Computed values

| compound | space group | system | method | remark | result | observed |
|---|---|---|---|---|---|---|
| Mn6MoO12 | R-3 | - | HSE06 | - | computed smallest direct gap 2.32 eV | - |
| SnNbO3F | Pna2_1 | (110)-oriented surface | r2SCAN | - | E_surf 0.19 J/m² | - |
| Cu2NbO4F | P2_1/c | - | r2SCAN | - | E_form -1.82 eV per atom | - |
| alpha-tin selenide | Pnma | - | vdW-DF3-opt2 | - | computed bandgap energy 0.00 eV | band gap 0.9 eV (orthorhombic GeS type) |
| BaZnTi2N4 | P4/nmm | - | r2SCAN+rVV10 | - | volumetric mass density 5.32 g/cc; decomposition energy (negative if stable) 30 meV atom⁻¹; cohesive energy 5.44 eV per atom | - |
| wurtzite beryllium selenide | P6_3mc | - | diffusion Monte Carlo on cohesion (with LDA's fixed nodes) | - | DMC atomization energy per atom 3.96 eV per atom | BeSe (F-43m): cohesive energy 725 kJ/mol (heats of formation) |
| tavorite lithium nickel fluorosulfate | - | - | r2SCAN+U | - | spin-spiral stabilization energy relative to the most stable collinear configuration 0.0 meV per magnetic atom; angle away from parallel or antiparallel alignment for the spiral's nearest rotating spins 0.00 deg; spin-spiral rotation angle per unit length 0 ° per nm | - |
| In3Al5As8 | C2 | - | AMSET (on r2SCAN's bands) | - | electron drift mobility in the PV cell 1854.7 cm² V⁻¹ s⁻¹; hole mobility in the cell 139.0 cm² V⁻¹ s⁻¹ | - |
| Ag4ZnS3 | Pm | - | r2SCAN+rVV10 | - | E_form -0.29 eV per atom | - |
| Ni3Fe2TiO8 | P2 | - | r2SCAN+U | - | computed smallest direct gap 1.88 eV | - |
| KV3Te3 | P-1 | - | r2SCAN+rVV10 | - | magnetic moment 0.00 μB/atom | - |
| Sr2FeAuS4 | P4/mmm | - | r2SCAN | - | average volume per atom 22.9 Å3/atom | - |
| Sr2DyOsO6 | C2/m | - | r2SCAN | - | volumetric mass density 7.50 g/cc; decomposition energy (negative if stable) -55 meV atom⁻¹ | - |
| RuV2O5 | C2/c | - | HSE06 | - | computed bandgap energy 1.36 eV | - |
| Si(SeO3)2 | P6_3mc | - | diffusion Monte Carlo on cohesion (with LDA's fixed nodes) | - | DMC atomization energy per atom 4.06 eV per atom | - |
| Fe2ScSbS5 | C2/m | - | r2SCAN+rVV10 | - | volumetric mass density 3.88 g/cc; decomposition energy (negative if stable) 83 meV atom⁻¹; cohesive energy 4.46 eV per atom | - |
| SiSb4 | P2_1/m | - | r2SCAN+rVV10 | - | volumetric mass density 5.89 g/cc; decomposition energy (negative if stable) 32 meV atom⁻¹; cohesive energy 3.17 eV per atom; DOS at the Fermi level 0.07 per eV per atom | - |
| VMo2S4 | C2/m | - | r2SCAN | - | average volume per atom 16.5 Å3/atom | volume 16.03 Å³/atom (diffraction) |
| AlGeBi | P1 | - | r2SCAN+rVV10 | - | E_form 0.06 eV per atom | - |
| Cr2Mn3 | I4/mmm | - | r2SCAN+rVV10 | the magnetic order is undecided | largest site-resolved magnetic moment 3.45 μ_B; spontaneous magnetization 0.76 T; spin polarization ratio at the Fermi energy (absolute value) 35 % | - |
| bismuth indate (BiInO3) | Cmc2_1 | (021)-oriented surface | r2SCAN | - | E_surf 0.76 J/m² | - |
| ZnNi2GeO5 | C2/m | - | r2SCAN+U | - | average volume per atom 10.0 Å3/atom | - |
| magnesium orthogermanate (Mg2GeO4) | Fd-3m | (100)-oriented surface | r2SCAN | - | E_surf 1.66 J/m² | - |
| Mn8Ge | I4/mmm | - | r2SCAN | - | compression modulus 79 GPa | - |